DFT results

| compound | symmetry | case | method | remark | result | lab value |
|---|---|---|---|---|---|---|
| BaSnZr2O6 | Amm2 | - | WC | - | volume 14.6 Å³ per atom | - |
| HfZrCN | R3m | - | PET-MAD-S 1.6 (machine-learned potential) | - | volume 12.4 Å³ per atom | - |
| NiI2 | - | sheet | PBEsol+U | not the ground state | net moment 0.67 μB per atom | - |
| Ge2PBr | - | sheet, -1% in-plane biaxial strain | LDA | - | theoretical smallest direct gap 1.198 eV | - |
| Ba2SnTiO6 | P4/mmm | (001) biaxial strain, ε = -1% | GGA-PBE | doubtful | hole mass (harmonic mean over directions) 1.335 m_e | - |
| TaNb2WO8 | P-1 | uniaxial strain ε = -2% along [010] | r²SCAN | - | lattice constant a 4.978 Å; lattice constant b 5.542 Å; lattice constant c 5.698 Å; density 8.196 g/cm³; mean distance to the nearest neighbour 1.994 Å; shortest distance from O to its first shell of neighbours 1.960 Å | - |
| Ge2BiGaTe5 | P3m1 | at 3 GPa | LDA | - | density of states at the Fermi level 0.222 states/eV per atom | - |
| Pb2SSe | R-3m | - | RPBE | - | volume 29.9 Å³ per atom | - |
| tetragonal ZnF2 | - | - | GGA-PBEsol | without LO-TO splitting | top optical phonon 508 cm⁻¹ | highest zone-centre phonon 522 cm⁻¹ (polarized Raman scattering at room temperature) |
| ScCuTe2 | P3m1 | - | PBE+U | - | hole mass (harmonic mean over directions) 0.208 m_e | - |
| HfZr3Si2Ge2 | Pm | - | vdW-DF-cx | doubtful: it includes the strain energy of another functional's geometry | energy of formation -0.89 eV per atom | - |
| zinc blende CdSe | - | (111) biaxial strain, ε = +1.5% | PBE+D4 | - | volume 29.3 Å³ per atom | unstrained CdSe (P63mc): volume 28.05 Å³/atom (diffraction) |
| rock-salt LaSb | Fm-3m | - | GGA-PBEsol | - | density of states within about 0.2 eV of the Fermi level 0.156 states/eV per atom; mean Fermi velocity 5.184 10⁵ m/s; shear modulus (Hill average) 31.06 GPa; Young's modulus (Hill average) 78.94 GPa; elastic constant C11 144.1 GPa; elastic constant C12 13.99 GPa | - |
| SnGeTe2 | P4/mmm | - | PET-OMAD-S (machine-learned potential) | - | volume 28.4 Å³ per atom | - |
| SnSi3O8 | P3m1 | - | RPBE | doubtful: it includes the strain energy of another functional's geometry | energy of formation -2.20 eV per atom | - |
| AlGaP2 | P-4m2 | P-4m2 order with 67% unlike pairs | GFN1-xTB (tight binding) | - | volume 21.9 Å³ per atom | - |
| Al2SeS | P-6m2 | -2.25% biaxial strain in the (0001) plane, other dimensions held | PBE+D3(BJ) | - | static permittivity 8.5 | - |
| RuIr | P4/mmm | (001) biaxial strain, ε = +1.5% | GGA-PBEsol | - | lattice constant a 2.724 Å; lattice constant c 3.758 Å; density 17.46 g/cm³; mean distance to the nearest neighbour 2.691 Å; shortest distance from Ru to its first shell of neighbours 2.691 Å; longest distance from Ru to its first shell of neighbours 2.724 Å | - |
| Mg2SnTiO6 | P4mm | - | GGA-PBE | - | mean electron mass 0.58 electron masses | - |
| Ti3CoPd2Ge3 | Amm2 | - | GGA-PBEsol | - | density of states within about 0.2 eV of the Fermi level 0.780 states/eV per atom | - |
| ZrNbN2 | R-3m | - | r²SCAN | - | volume 11.4 Å³ per atom | - |
| RhCu | Pmma | - | MACE-MPA-0 (machine-learned potential) | - | shear modulus (Hill average) 61.54 GPa; Young's modulus (Hill average) 164.0 GPa; Poisson's ratio (Hill average) 0.333; longitudinal speed of sound in a polycrystal 4.843 km/s; transverse speed of sound in a polycrystal 2.425 km/s; elastic Debye temperature 342.6 K | - |
| InGa3S4 | P3m1 | - | HSE06@PBE | - | theoretical smallest direct gap 2.019 eV | - |
| BaPdF4 | I4/mcm | - | r²SCAN0 | - | theoretical smallest direct gap 4.713 eV | - |